Computed values

At the r2SCAN+D3(BJ) level, InSbS3 in Cmc21, orthorhombic (under uniaxial strain of +1.2% in the [010] direction) (remark: without LO-TO splitting) shows a maximum zone-center phonon frequency (no LO-TO splitting) of 319 cm^-1.

According to PET-OMAD-S (machine-learned potential), HfZrW2Ge2 in I4mm, tetragonal (remark: without LO-TO splitting) has a maximum zone-center phonon frequency (no LO-TO splitting) of 248 cm^-1.

According to MACE-MPA-0 (machine-learned potential), Sc2PtAg in P4/mmm (remark: without LO-TO splitting) has a maximum zone-center phonon frequency (no LO-TO splitting) of 207 cm^-1.

According to DFT-PBEsol, Ti5NbC2N4 in Amm2 (remark: without LO-TO splitting) has a maximum zone-center phonon frequency (no LO-TO splitting) of 805 cm^-1.

At the DFT-PBEsol level, Ge3Si2 in R-3m, rhombohedral (remark: without LO-TO splitting) shows a maximum zone-center phonon frequency (no LO-TO splitting) of 465 cm^-1.

According to DFT-r2SCAN, MgScIrNi in F-43m, cubic (remark: without LO-TO splitting) has a maximum zone-center phonon frequency (no LO-TO splitting) of 315 cm^-1.

At the DFT-HSE06 level, Sc2SnSb in R-3m (remark: without LO-TO splitting) shows a maximum zone-center phonon frequency (no LO-TO splitting) of 243 cm^-1.

According to DFT-PBEsol, BaPt2In in R-3m, rhombohedral (remark: without LO-TO splitting) has a maximum zone-center phonon frequency (no LO-TO splitting) of 189 cm^-1.

According to DFT-HSE06, Sc3As2S in P-3m1, trigonal (biaxially strained by +3.6% in the (0001) plane) (remark: without LO-TO splitting) has a maximum zone-center phonon frequency (no LO-TO splitting) of 272 cm^-1.

According to DFT-PBEsol, niobium(II) oxide in Pm-3m, cubic (+1% [111] uniaxial strain, lateral dimensions fixed) (remark: without LO-TO splitting) has a maximum zone-center phonon frequency (no LO-TO splitting) of 494 cm^-1.

According to DFT-PBEsol, BaSrAg2P2 in P-3m1, trigonal (-3.6% biaxial strain in (0001), no Poisson relaxation) (remark: without LO-TO splitting) has a maximum zone-center phonon frequency (no LO-TO splitting) of 300 cm^-1.

At the PET-MAD-S 1.6 (machine-learned potential) level, Si4C3Ge in Pmm2 (+2% biaxial strain in the (001) plane) (remark: without LO-TO splitting) shows a maximum zone-center phonon frequency (no LO-TO splitting) of 761 cm^-1.

According to DFT-r2SCAN, delafossite CuInO2 in R-3m (+1.2% shear strain between [11-20] and [1-100]) (remark: without LO-TO splitting) has a maximum zone-center phonon frequency (no LO-TO splitting) of 671 cm^-1. Experimentally, unstrained CuInO2 (3-layer polytype, R-3m) has a highest zone-centre phonon of 678 cm⁻¹ (powder, Raman).

At the DFT-HSE06 level, 4H-Ag in P63/mmc (-2.4% uniaxial strain along [11-20]) (remark: without LO-TO splitting) shows a maximum zone-center phonon frequency (no LO-TO splitting) of 151 cm^-1.

According to r2SCAN+D3(BJ)-ATM, ScAuO2 in P63/mmc, hexagonal (remark: without LO-TO splitting) has a maximum zone-center phonon frequency (no LO-TO splitting) of 700 cm^-1.

At the DFT-r2SCAN level, wolframite-type InVO4 in P2/c (+1.5% biaxial strain in the (100) plane, other dimensions held) (remark: without LO-TO splitting) shows a maximum zone-center phonon frequency (no LO-TO splitting) of 806 cm^-1. Experiment gives unstrained InVO4 (Cmcm) a highest zone-centre phonon of 918 cm⁻¹ (Raman).

At the DFT-PBEsol level, In3GaP3As in Cm (remark: without LO-TO splitting) shows a maximum zone-center phonon frequency (no LO-TO splitting) of 347 cm^-1.

At the DFT-PBEsol level, KLaTl2I6 in R3, rhombohedral (remark: without LO-TO splitting) shows a maximum zone-center phonon frequency (no LO-TO splitting) of 130 cm^-1.

At the r2SCAN+D3(BJ) level, Hf2PtS6 in P-3m1, trigonal (remark: without LO-TO splitting) shows a maximum zone-center phonon frequency (no LO-TO splitting) of 341 cm^-1.

According to SevenNet-l3i5 (machine-learned potential), InAl5As3Bi3 in P3m1, trigonal (with the lattice vectors of InAl5As3Sb3) (remark: without LO-TO splitting) has a maximum zone-center phonon frequency (no LO-TO splitting) of 337 cm^-1.

According to r2SCAN+D3(BJ), tetraarsenic triselenide in R-3m, rhombohedral (under an applied pressure of 3 GPa) (remark: without LO-TO splitting) has a maximum zone-center phonon frequency (no LO-TO splitting) of 281 cm^-1.

At the DFT-HSE06 level, Pt2Mo-type VNi2 in Immm (remark: without LO-TO splitting) shows a maximum zone-center phonon frequency (no LO-TO splitting) of 283 cm^-1.

At the DFT-PBEsol level, double perovskite tricalcium tungstate (under +0.75% shear between [100] and [010]) (remark: without LO-TO splitting) shows a maximum zone-center phonon frequency (no LO-TO splitting) of 798 cm^-1. Measurements on unstrained Ca3WO6 (P21/c) find a highest zone-centre phonon of 810 cm⁻¹ (polycrystal, Raman).

According to DFT-r2SCAN, Sn3Si5GeC3 in Cm, monoclinic (biaxially strained by -3% in the (001) plane) (remark: without LO-TO splitting) has a maximum zone-center phonon frequency (no LO-TO splitting) of 730 cm^-1.